According to HSE06, ordered W0.5Mo0.5Te2 [Pmma] has a calculated band-gap energy of 1.33 eV.

At the HSE06 level, LaO8SmTa2 [C2] (remark: 4f levels left out) shows a calculated band-gap energy of 5.69 eV.

At the HSE06 level, tricalcium aluminate [I4/mmm] shows a calculated band-gap energy of 4.25 eV.

At the evGW0 level, BaCaMgTe3 [R3m] shows a calculated band-gap energy of 2.86 eV.

According to vdW-DF-cx, Br2OTh [R3m] has a calculated band-gap energy of 2.96 eV.

According to HSE06, ZnTl2SiP4 [I-42m] has a calculated band-gap energy of 1.22 eV.

According to r2SCAN, CuNaS2 [Cmcm] has a calculated band-gap energy of 0.36 eV.

According to PBEsol, CoGe [P6/mmm] has a calculated band-gap energy of 0.00 eV. In experiments on CoGe (P213), the band gap is 0 eV (metallic, no gap).